Calculated properties

Compound	Symmetry	Case	Functional	Cell volume per atom [Å^3/atom]	experiment
orthorhombic VCo2	Immm, orthorhombic	-	DFT (PBEsol)	10.9	-
C15 HfV2	-	-	DFT (r2SCAN)	16.1	volume 16.54 Å³/atom (diffraction)
Co2PdNi3As3	Amm2	-	hybrid DFT (HSE06)	12.2	-
orthorhombic Hf3C	Immm, orthorhombic	-	DFT (PBEsol)	17.8	-
Cu5Ni	P4/mmm	-	hybrid DFT (HSE06)	11.7	-
trigonal CaSnSeO6	P312, trigonal	-	r2SCAN+rVV10	12.5	-
kesterite Ag2ZnSnTe4	-	(001) plane strained biaxially by +1.5%	PET-OMat-S (machine-learned potential)	33.5	-
Rb2NaCaF6	Fm-3m	at 9 GPa	hybrid DFT (HSE06)	15.1	-